Calculated properties

## Mg₂Pb₂SnSe₅ (space group I4/mmm), at 4 GPa
DFT-r2SCAN results
volume: 24.2 Å³ per atom

## Co₃Pd₄Ni (space group Pmm2), +1% uniaxial strain along [010], other dimensions held
HSE12s results
net moment: 1.15 μB per atom

## AgInZnSiTe4 (space group I-4)
PET-MAD-S 1.6 (machine-learned potential) results
remark: doubtful: the cell is unstable against strain in DFT
elastic constant C11: 49.33 GPa
elastic constant C12: 34.70 GPa
elastic constant C13: 34.25 GPa
elastic constant C33: 41.93 GPa
elastic constant C44: -3.67 GPa

## Pd₃Fe₇ (space group C2/m)
PET-OMat-S (machine-learned potential) results
lowest optical phonon at the zone centre (negative if imaginary): 56.65 cm⁻¹

## Ac₂HfN₂Se₂ (space group I4/mmm)
DFT-HSE06 results
energy of formation: -2.02 eV per atom

## LuGe₃ (space group Cmcm)
DFT-PBEsol results
bulk modulus: 85 GPa

## Sc4N2Se3 (space group C2/m)
DFT-r2SCAN results
mean electron mass: 0.78 electron masses

## ZnSe
Stillinger-Weber (force field) results
volume: 22.8 Å³ per atom
observed: volume = 22.76 Å³/atom (diffraction)

## YFeGe (space group P4/nmm)
MS0 results
remark: doubtful: the cells may be in different spin or electronic states, so their differences needn't come from the stated change
density of states within about 0.2 eV of the Fermi level: 0.737 states/eV per atom

## Li₂ScGaSe₂Te₂ (space group P1)
DFT-r2SCAN results
remark: doubtful
mean electron mass: 0.76 electron masses

## Ni2CuIn5 (space group Imm2), at 8 GPa
DFT-r2SCAN results
lattice constant c: 22.76 Å
density: 8.785 g/cm³
mean distance to the nearest neighbour: 2.646 Å
shortest distance from In to its first shell of neighbours: 2.575 Å
longest distance from In to its first shell of neighbours: 3.143 Å
change in volume: -9.495 %

## ScCuAl4Ge2 (space group R-3m), +1.2% shear strain between [0001] and [11-20]
DFT-r2SCAN results
density of states within about 0.2 eV of the Fermi level: 0.178 states/eV per atom
energy relative to the unstrained cell: 0.513 meV/atom
shear stress: 0.769 GPa

## CaLa₂MnO₆ (space group R3̄)
DFT-HSE06 results
largest spin moment on one atom: 2.747 μB

## C₄Cl₆ (space group C2/m), at 3 GPa
HSE06+D3 results
volume: 19.4 Å³ per atom

## Ge3C2 (space group I-4m2)
rev-vdW-DF2 results
density of states within about 0.2 eV of the Fermi level: 0.277 states/eV per atom

## MgC₂ (space group P4₂/mnm), -1.5% biaxial strain in the (100) plane
PET-OMat-S (machine-learned potential) results
volume: 12.8 Å³ per atom

## AgMnO₂ (space group P1̄)
DFT-r2SCAN results
elastic Debye temperature: 335.8 K

## SiHF₃ (space group P6₃), at 8 GPa
r2SCAN+rVV10 results
remark: doubtful
mean electron mass: 2.59 electron masses

## Rb₂TiWN₄ (space group I4̄), +1% biaxial strain in the (001) plane
SCAN+rVV10 results
mean electron mass: 0.54 electron masses

## SrMgAg₅ (space group I4̄m2), +0.5% biaxial strain in the (001) plane
DFT-r2SCAN results
volume: 20.8 Å³ per atom

## VRh3 (space group Pm-3m), +1.6% biaxial strain in the (001) plane, other dimensions held
PET-MAD-S 1.6 (machine-learned potential) results
energy relative to the unstrained cell: 11.23 meV/atom
mean in-plane stress, positive in tension: 8.192 GPa

## ordered Mg₀.₈Zn₀.₂Se (space group R3̄m)
BEEF-vdW results
remark: doubtful: it includes the strain energy of another functional's geometry
energy of formation: -1.06 eV per atom

## Mo₁₅Sn₂Se₁₉ (space group R3̄c), -3% biaxial strain in the (0001) plane
PET-MAD-S 1.6 (machine-learned potential) results
volume: 21.7 Å³ per atom

## Pb₆Zn₄Se₂TeS₇ (space group Pm)
WC results
remark: doubtful
mean electron mass: 0.37 electron masses

## Ti₄Mn₃Fe (space group I4/mmm), I4/mmm order with 42% unlike pairs
mBEEF results
calculated band gap: 0.00 eV

## ScIn₃AlN₅ (space group Imm2), +3% biaxial strain in the (001) plane
DFT-r2SCAN results
calculated band gap: 0.91 eV

## PbCd4Se5 (space group R3m)
DFT-HSE06 results
remark: doubtful: it includes the strain energy of another functional's geometry
energy of formation: -0.67 eV per atom

## PtNi₄ (space group I4/m), +2.4% biaxial strain in the (001) plane
DFT-PBEsol results
strain normal to the (001) plane: -3.147 %

## Fe₅Co₂Sn (space group I4/mmm)
DFT-r2SCAN results
bulk modulus: 160 GPa

## LuScCu₂O₂Se₂ (space group P4mm), -1.5% uniaxial strain along [110]
DFT-HSE06 results
calculated smallest direct gap: 2.352 eV
median energy of the optical transitions: 6.405 eV

## LiO₂Br (space group P4₂/ncm), +1.2% biaxial strain in the (001) plane
MACE-MPA-0+D3(BJ) (machine-learned potential) results
volume: 13.9 Å³ per atom

## MgScS₂ (space group R3̄m)
DFT-r2SCAN results
density of states within about 0.2 eV of the Fermi level: 0.425 states/eV per atom
mean Fermi velocity: 4.602 10⁵ m/s
shear modulus (Hill average): 59.24 GPa
Young's modulus (Hill average): 145.8 GPa
elastic constant C11: 166.5 GPa
elastic constant C12: 48.10 GPa